Computed values

At the r2SCAN+rVV10 level, the (100) surface of Ta in Im-3m shows a vacuum work function of 3.9 eV. When it is measured, the work function is 4.1 eV (single crystal, (100) face, value recommended in a review of measurements).
According to DFT-r2SCAN, the intermetallic Ti3Pt(1 1 1) surface in Pm-3m has a vacuum work function of 4.3 eV.
According to DFT-r2SCAN, the intermetallic ScMgTl(1 5 1) surface in Cmmm has a vacuum work function of 3.7 eV.